Simulation summary

Crystal  Theory  Average volume per atom [A^3/atom]  measured
fluorite-type NiSi2  GFN1-xTB (tight binding)  15.0  volume 13.17 Å³/atom (diffraction)